optB86b-vdW gives Ga2SnCl8 (space group C2/m) a volume of 28.5 A^3/atom. DFT-r2SCAN gives monoclinic NNaO3 (space group Cc, #9) a volume of 12.6 A^3/atom. When NNaO3 (R-3c) is measured, the volume is 12.50 Å³/atom (diffraction).